When CaMg2Al6O12 (space group P-6, hexagonal) is calculated with a hybrid's calculation of manganese's light (HSE06 ΔSCF on r2SCAN+U's structure, scaled to measurement), the E_em(Mn²⁺) is 1.54 eV.